Computed values

crystal	space group	case	functional	remark	result	experiment
Sr₂Rh₃Pt	R3̄m	neutral strontium vacancy (V_Sr), 24-atom cell	r2SCAN	-	near-Fermi-level density of states (DOS, window half-width ≈ 0.4 eV) 1.006 states/eV per atom	-
(100) Ni₃Cu₄ surface	C2/m	5.4 Å film	r2SCAN	-	mean nearest-neighbour (NN) spacing 2.357 angstrom; film thickness measured between the outermost atomic centers 4.468 angstrom; smallest interatomic separation 2.268 angstrom	-
(001) NaMoF₆ surface	Fm3̄m	8.4 Å film	PBEsol	doubtful	work function 5.42 eV	-
Y5Co2Si	Fmmm	Zn substituting for Co (site 1 of 2), 1 in 8	AM05	-	near-Fermi-level density of states (DOS, window half-width ≈ 0.4 eV) 1.046 states/eV per atom	-
(010) Pt₅Ni surface	Cmmm	17.4 Å film	SevenNet-0 (machine-learned potential)	-	surface energy 1.50 J m-2	-
Zn₇SSe₆	Imm2	neutral selenium vacancy (V_Se) (site 3 of 3), 28-atom cell, from the pure elements	SOGGA	-	defect formation enthalpy ΔHf 3.42 eV	-
Zn2VO4	C2/m	(100) surface, 10.2 Å film	PBEsol	-	total magnetic moment per atom 0.14 μB per atom	-
Ba₃Hf₂O₇	I4/mmm	-	PBEsol	-	volume per atom 15.4 Å³/atom	-
Ta₂V₃Mo	R3̄m	neutral molybdenum-on-vanadium antisite (Mo_V), 24-atom cell	r2SCAN	-	near-Fermi-level density of states (DOS, window half-width ≈ 0.4 eV) 0.532 states/eV per atom	-
Ca₂Ru₄B₂Sn₃Si	I4mm	-	PBEsol	-	near-Fermi-level density of states (DOS, window half-width ≈ 0.4 eV) 0.344 states/eV per atom; mixing enthalpy with respect to P4/mmm CaRu₂BSi₂ and P4/mmm CaRu₂BSn₂ 5.240 meV per atom	-
Sr₂Au	I4/mcm	zinc replacing gold (Zn_Au), 1 in 8	PBEsol	-	near-Fermi-level density of states (DOS, window half-width ≈ 0.4 eV) 0.818 states/eV per atom	-
α-MoO3	Pnma	Li substituting for Mo, 25% Li	r2SCAN+rVV10	-	average distance from the dopant site to its 4 nearest neighbors 1.990 angstrom; relative change in volume per atom 2.936 %	-
Na3LaCl6	R-3	-	SevenNet-0+D3(BJ) (machine-learned potential)	-	compression modulus 21 GPa	-
LaHBr2	P63/mmc	sheet, 1 layer	vdW-DF2	-	cleavage energy Ecl 0.25 J m-2	-
Ni6SiS2	I4mm	neutral B interstitial, 36-atom cell, from the pure elements	r2SCAN	-	defect formation enthalpy ΔHf 0.51 eV	-
(100) Nb₅Sn surface	Cmmm	9.2 Å film	AM05	-	near-Fermi-level density of states (DOS, window half-width ≈ 0.2 eV) 0.971 states/eV per atom	-
Pd₇AlGe₂	I4/mmm	neutral palladium vacancy (V_Pd) (11-fold site), 30-atom cell, from the pure elements	PET-OMat-S (machine-learned potential)	-	defect formation enthalpy ΔHf 1.35 eV	-
(112̄0) YAgOSe surface	R3̄m	3.9 Å film	HISS	-	calculated band gap Eg 2.66 eV	-
AgBr₃	R3̄m	-	HSE06	-	calculated band gap Eg 1.25 eV	-
TiVPt₆	P4/mmm	gold replacing platinum (Au_Pt) (next to 8 Pt and 4 V), 1 in 24	MACE-MPA-0 (machine-learned potential)	-	substitution energy 0.94 eV	-
Hf₄ZrC₅	I4/m	-	MACE-MPA-0 (machine-learned potential)	without LO-TO splitting	highest phonon wavenumber at q = 0 (without LO–TO splitting) 626 cm^-1	-
RuS	-	neutral ruthenium vacancy (V_Ru) in a sheet, 36-atom cell, Ru-rich	WC	doubtful: it includes the strain energy of another functional's geometry	defect formation enthalpy ΔHf 0.76 eV	-
kesterite Cu₂ZnGeS₄	I4̄	titanium replacing zinc (Ti_Zn), 1 in 4	r2SCAN	-	substitution energy -0.39 eV	-
La₄YCu₅	P4/mmm	potassium replacing lanthanum (K_La) (14-fold site), 25% K	r2SCAN	-	lattice parameter a 3.645 angstrom; lattice parameter c 18.66 angstrom; average distance from the dopant site to its 14 nearest neighbors 3.679 angstrom; relative change in volume per atom 5.586 %	-
MgPb3Sn2S6	P3m1	Cl substituting for S (site 6 of 6), 1 in 18	r2SCAN	doubtful: the cells may differ in a second way, such as a distortion that only some of them made, so their differences needn't come from the stated change	substitution energy -0.25 eV	-
MnS	I4̄m2	-	r2SCAN+rVV10	-	highest spin moment of any atom 4.241 Bohr magnetons	MnS (Fm-3m): ordered moment 4.54 μB (powder, for Mn, 4.2 K, neutron diffraction)
Cs3Au2Br	P4/mmm	(110) surface, 5.9 Å film	r2SCAN	-	surface energy 0.17 J m-2	-
CrAlSe₃	P2₁/m	two-dimensional structure, 1 layer	HISS	-	electron affinity (EA) 4.50 eV	-
Ca₂RuNiGe₂	P4̄m2	neutral germanium-on-calcium antisite (Ge_Ca), 24-atom cell	BLYP	-	near-Fermi-level density of states (DOS, window half-width ≈ 0.4 eV) 0.605 states/eV per atom	-
Cd2HgS2Te	I-4m2	(100) surface, 6.5 Å film	vdW-DF3-opt1	doubtful: it includes the strain energy of another functional's geometry	surface energy 0.40 J m-2	-
La₂AuCu₄Si₃	C222	germanium replacing silicon (Ge_Si) (5-fold site), 1 in 9	PBEsol	-	substitution energy 0.02 eV	-
La2Pt6Ga	C2/m	-	rMS-RPBEl	-	near-Fermi-level density of states (DOS, window half-width ≈ 0.4 eV) 0.387 states/eV per atom	-